Simulation summary

| formula | symmetry | system | theory | remark | total magnetic moment per atom [μB per atom] | expt. |
|---|---|---|---|---|---|---|
| Ca3V2O8 | C2/m | - | r2SCAN | - | 0.00 | - |
| CoNiCu | P3m1 | -1% uniaxial strain along [1-100] | PBE | - | 0.72 | - |
| DyYN₂ | P4/mmm | - | LDA | - | 1.26 | - |
| Cu₄AlVO₈ | P2/m | - | PBE | - | 0.00 | - |
| Ti2TaCo6Al3 | Pmm2 | - | LDA | - | 0.00 | - |
| MnFeNi₆ | P4/mmm | (001) biaxial strain, ε = +1% | PBEsol | - | 1.23 | - |
| HFeO₂ | P-1 | at a pressure of 4 GPa | PBEsol | - | 0.00 | - |
| Co₅Ge₂Si₃ | C2/m | (001) biaxial strain, ε = +1.5% | PBEsol | - | 0.18 | - |
| MnBi₂Se₄ | C2/m | (001) biaxial strain, ε = -1.5% | HSE06 | - | 0.71 | - |
| CsNiSn₃O₈ | Cm | - | PBE+U | - | 0.08 | - |
| MnZrO3 | R-3 | - | r2SCAN | - | 0.00 | - |
| D019 Fe₃Sn | P6₃/mmc | (0001) biaxial strain, ε = +1% | PBEsol | - | 1.74 | Fe3Sn (P63/mmc): net moment 1.7 μB/atom (at 2 K, by SQUID magnetometry, on a single crystal) |
| CrTiVN3 | P-3m1 | on the lattice of CrTiNbN3 | PBEsol | - | 0.33 | - |
| CoNi | P6₃/mmc | - | r2SCAN | - | 1.24 | Co0.5Ni0.5 (alloy, fcc, Fm-3m): saturation moment per atom 1.173 μB (298 K) |
| HfTi2Cr2N5 | R3m | - | PBEsol | - | 0.42 | - |
| Ca₅Co₃Ge₄O₁₆ | P-1 | - | r2SCAN | - | 0.32 | - |
| Mn₃CuAs₂ | P4mm | - | LDA | - | 1.17 | - |
| Mn6InGaC2 | P4/mmm | - | PBE | - | 0.96 | - |
| FePt₃ | P4/mmm | - | r2SCAN | - | 0.00 | FePt3 (disordered fcc, Fm-3m): saturation moment per atom 1 μB (disordered by cold working, low temperature) |
| WVS₂Se₂ | P-6m2 | - | revPBE | - | 0.12 | - |
| LaMn₅As₃ | Cmcm | - | PBE | - | 0.00 | - |
| MnCoAs₄ | P2/m | - | PBEsol | - | 0.14 | - |
| Ti₂Mo₂CN₃ | P3m1 | -1.5% strain along [0001], no Poisson relaxation | PBE | doubtful | 0.15 | - |
| MnRuO₃ | R3c | - | r2SCAN | doubtful | 0.60 | - |
| KNaNiF₄ | Fmm2 | at a pressure of 7.5 GPa | LDA | - | 0.00 | - |
| Sr₂RuNbO₆ | I4/m | [110] axis strained uniaxially by -2% | PBE | - | 0.10 | - |
| MoVS₃Se | P3m1 | [1-100] axis strained uniaxially by -0.75% | vdW-DF2 | - | 0.14 | - |
| TaCrN₂ | P4/mmm | under biaxial strain of +4.5% in the (001) plane, other dimensions fixed | optB86b-vdW | - | 0.68 | - |
| HfTi₂NbO₈ | Imm2 | - | r2SCAN | - | 0.08 | - |
| Li₅VP₂O₉ | I4/mcm | under biaxial strain of +1% in the (100) plane, other dimensions fixed | PBE | - | 0.12 | - |
| MoFeGe | P-62m | - | PBEsol | not the ground state | 0.63 | - |
| Fe₂InSb | P-6m2 | - | PBEsol | - | 1.01 | - |